NbTaHf₂Si₂ (space group Immm, orthorhombic) was studied in r²SCAN, where its theoretical electronic band gap equals 0.0 eV.

Within HSE03, AlCa₃O (space group Pm-3m, cubic) (+1% [110] uniaxial strain) is found to have a theoretical electronic band gap of 0.0 eV.

PbK₂SSe (space group P2₁/m, monoclinic) was studied in r²SCANh+SOC, where its theoretical electronic band gap equals 1.7 eV.

Al₄SrS₇ (space group C2/c, monoclinic) (-1% [010] uniaxial strain) was studied in DD-RSH-CAM, where its theoretical electronic band gap equals 4.8 eV.

magnesium hexafluorostannate (space group Fm-3m, cubic) was studied in r²SCAN, where its theoretical electronic band gap equals 6.0 eV.

Measurements on unstrained CuAlSe2 (chalcopyrite, I-42d) find a band gap of 2.71 eV. Within LC-ωPBE, chalcopyrite copper aluminum selenide (+0.75% [110] uniaxial strain) is found to have a theoretical electronic band gap of 7.2 eV.

Measurements on unstrained SrNbNO2 (alloy, I4/mcm) find a band gap of 1.9 eV (optical absorption edge). SrNbNO2 (space group P4mm) (+3% shear strain between [100] and [001]) was studied in PBEsol, where its theoretical electronic band gap equals 1.1 eV.

ordered Cs₁.₅Rb₀.₅Se (space group P-4m2, tetragonal) (lattice fixed to that of Cs₃RbTe₂) was studied in HSE06, where its theoretical electronic band gap equals 2.2 eV.

Within HSE06, ZnPbSn2P3Sb (space group P1) (+1% biaxial strain in the (100) plane) is found to have a theoretical electronic band gap of 0.4 eV.

CdSnS2 (space group C2/m) was studied in PBEsol, where its theoretical electronic band gap equals 0.0 eV.

Within TASK, Mg2HgZn3S6 (space group P3m1) is found to have a theoretical electronic band gap of 2.3 eV.

Rh₅W₃ (space group Amm2, orthorhombic) (under 4.5 GPa pressure) was studied in HSE06, where its theoretical electronic band gap equals 0.0 eV.

Within r²SCANh+SOC, InGa4Al3P8 (space group R3m) is found to have a theoretical electronic band gap of 1.8 eV.

In₂Zr₄CO (space group P-3m1, trigonal) was studied in HSE06, where its theoretical electronic band gap equals 0.0 eV.

Within evGW@r²SCAN, SnGeO4 (space group Cmmm) (+3% biaxial strain in the (001) plane) is found to have a theoretical electronic band gap of 3.3 eV.

Experimentally, unstrained In2Au (Fm-3m) has a band gap of 0 eV (a metal, no gap). Within r²SCAN, blue gold (In₂Au) (+1.5% strain along [110], no Poisson relaxation) is found to have a theoretical electronic band gap of 0.0 eV.

Experimentally, unstrained MgSiO3 (enstatite, Pbca) has a band gap of 8.8 eV (300 K, normal-incidence specular reflectance). Within HSE06, magnesium metasilicate (space group C2/m, monoclinic) (under biaxial strain of +2.4% in the (001) plane, other dimensions fixed) is found to have a theoretical electronic band gap of 6.2 eV.

Within HSE06, Cs2KCo3Se6 (space group C2/m) (+1.2% biaxial strain in the (100) plane) is found to have a theoretical electronic band gap of 1.5 eV.

Within HSE12s, HgAg₂GeS₂Se₂ (space group Fmm2, orthorhombic) (lattice fixed to that of Ag₂HgSnS₂Se₂) is found to have a theoretical electronic band gap of 0.8 eV.

HfK₂I₆ (space group R-3, rhombohedral) was studied in HSE06+D3, where its theoretical electronic band gap equals 3.2 eV.

Within HSE12s, Sn₃S₂Se₄ (space group P-3m1, trigonal) (under biaxial strain of +4.5% in the (0001) plane, other dimensions fixed) is found to have a theoretical electronic band gap of 1.5 eV.

Measurements on unstrained PdO (P42/mmc) find an optical gap of 0.8 eV (298 K, Kramers-Kronig analysis). tetragonal palladium monoxide (+3% strain along [001], no Poisson relaxation) was studied in HSE06, where its theoretical electronic band gap equals 0.8 eV.

SnNa₂GeCl₆ (space group R3, rhombohedral) was studied in r²SCAN50, where its theoretical electronic band gap equals 7.1 eV.

AgBa₂NaBr₆ (space group R3, rhombohedral) was studied in r²SCAN+SOC, where its theoretical electronic band gap equals 3.6 eV.